Simulation summary

According to PBEsol, O2Zr [P42/nmc, tetragonal] (+3.6% uniaxial strain along [110]) has a lattice parameter a of 3.637 Å, a c-axis length of 5.157 Å, a calculated density of 6.006 g/cc, a mean distance to the closest neighbouring atom of 2.087 Å, a smallest first-neighbour distance of zirconium of 2.087 Å and a longest Zr–neighbour distance in the first coordination sphere of 2.087 Å. When unstrained O2Zr (tetragonal, P42/nmc) is measured, a = 5.11 Å (face-centred fluorite-type cell) and the density is 6.1 g/cm³.

According to PBE+D3(BJ), HfPtSe3Te [P3m1, trigonal] (+1% biaxial strain in the (0001) plane) has a lattice parameter a of 3.829 Å, a c-axis length of 11.30 Å, a calculated density of 8.540 g/cc, a mean distance to the closest neighbouring atom of 2.639 Å, a smallest first-neighbour distance of tellurium of 2.630 Å and a longest Te–neighbour distance in the first coordination sphere of 2.630 Å.

According to rev-vdW-DF2, ordered MoSe0.5Te1.5 [P-6m2, hexagonal] has a lattice parameter a of 3.479 Å, a calculated density of 7.443 g/cc and a mean distance to the closest neighbouring atom of 2.669 Å.

According to PBE, α-CsI3Pb has a lattice parameter a of 6.407 Å, a calculated density of 4.552 g/cc and a mean distance to the closest neighbouring atom of 3.469 Å. Experimentally, it has a = 6.289 Å (cubic perovskite).

According to LDA, Ga5P2As3 [I-4m2] has a lattice parameter a of 3.909 Å, a c-axis length of 27.57 Å, a calculated density of 5.008 g/cc, a mean distance to the closest neighbouring atom of 2.381 Å, a smallest first-neighbour distance of phosphorus of 2.358 Å and a longest P–neighbour distance in the first coordination sphere of 2.358 Å.

According to PBE, CoTe [P63/mmc, hexagonal] (+1.5% biaxial strain in the (0001) plane) has a lattice parameter a of 3.970 Å, a c-axis length of 5.240 Å, a calculated density of 8.663 g/cc, a mean distance to the closest neighbouring atom of 2.630 Å, a smallest first-neighbour distance of tellurium of 2.640 Å and a longest Te–neighbour distance in the first coordination sphere of 2.640 Å. In experiments on unstrained CoTe (B8, P63/mmc), the density is 8.77 g/cm³. In experiments on unstrained CoTe (NiAs type, P63/mmc), a = 3.89, c = 5.36 Å (composition may deviate from nominal).

At the PBE level, CoFe2 [Fmmm] shows a lattice parameter a of 2.839 Å, a length of lattice vector b of 4.040 Å, a c-axis length of 12.07 Å, a calculated density of 8.187 g/cc, a mean distance to the closest neighbouring atom of 2.453 Å and a smallest first-neighbour distance of iron of 2.453 Å.

At the PBE level, Al2CoCu [P4/mmm, tetragonal] shows a lattice parameter a of 2.884 Å, a c-axis length of 6.008 Å, a calculated density of 5.861 g/cc, a mean distance to the closest neighbouring atom of 2.505 Å, a smallest first-neighbour distance of aluminum of 2.475 Å and a longest Al–neighbour distance in the first coordination sphere of 3.205 Å.

According to PBEsol, Co2Ni3Tb [Cmmm, orthorhombic] (-2% biaxial strain in the (100) plane) has a lattice parameter a of 4.781 Å, a length of lattice vector b of 8.274 Å, a c-axis length of 3.841 Å, a calculated density of 9.897 g/cc, a mean distance to the closest neighbouring atom of 2.427 Å and a smallest first-neighbour distance of terbium of 2.746 Å.

According to r2SCAN, skutterudite IrSb3 (-0.8% uniaxial strain along [111]) has a lattice parameter a of 9.316 Å, a calculated density of 9.160 g/cc, a mean distance to the closest neighbouring atom of 2.630 Å, a smallest first-neighbour distance of iridium of 2.628 Å, a longest Ir–neighbour distance in the first coordination sphere of 2.635 Å and an average lateral strain of 0.212 %. In the lab, unstrained IrSb3 (skutterudite, Im-3) shows a = 9.253 Å (298 K) and a density of 9.35 g/cm³.

At the PBE level, beta-BFe (spins ferromagnetic) shows a lattice parameter a of 5.410 Å, a length of lattice vector b of 2.946 Å, a c-axis length of 3.995 Å, a calculated density of 6.953 g/cc and a mean distance to the closest neighbouring atom of 1.965 Å. In experiments on BFe (Pnma), a = 5.51, b = 2.95, c = 4.06 Å (powder, room-temperature XRD, on the paper's own axes) and the density is 6.75 g/cm³.

According to PBE, MgZn3O4 [Pmm2] has a lattice parameter a of 3.273 Å, a length of lattice vector b of 6.529 Å, a c-axis length of 4.600 Å, a calculated density of 4.805 g/cc, a mean distance to the closest neighbouring atom of 1.993 Å and a smallest first-neighbour distance of zinc of 1.996 Å.

According to PBE, AlB3N4 [R3m, rhombohedral] has a lattice parameter a of 2.711 Å, a c-axis length of 26.73 Å, a calculated density of 3.379 g/cc, a mean distance to the closest neighbouring atom of 1.583 Å, a smallest first-neighbour distance of boron of 1.529 Å and a longest B–neighbour distance in the first coordination sphere of 1.654 Å.

According to PBE, ordered Ti0.5Zr0.5N [P4/mmm, tetragonal] has a lattice parameter a of 3.150 Å, a c-axis length of 4.442 Å, a calculated density of 6.296 g/cc, a mean distance to the closest neighbouring atom of 2.221 Å, a smallest first-neighbour distance of nitrogen of 2.221 Å and a longest N–neighbour distance in the first coordination sphere of 2.227 Å.

At the PBEsol level, GeO8Si2Sn [P1, triclinic] (+1.2% biaxial strain in the (001) plane) shows a lattice parameter a of 5.098 Å, a length of lattice vector b of 5.101 Å, a c-axis length of 7.286 Å, a calculated density of 3.291 g/cc, a mean distance to the closest neighbouring atom of 1.684 Å and a smallest first-neighbour distance of oxygen of 1.619 Å.

According to PBEsol, HfZrTi2O8 [Imm2] (+1.6% biaxial strain in the (001) plane) has a lattice parameter a of 6.773 Å, a length of lattice vector b of 6.786 Å, a c-axis length of 6.116 Å, a calculated density of 5.830 g/cc, a mean distance to the closest neighbouring atom of 1.969 Å and a smallest first-neighbour distance of hafnium of 2.072 Å.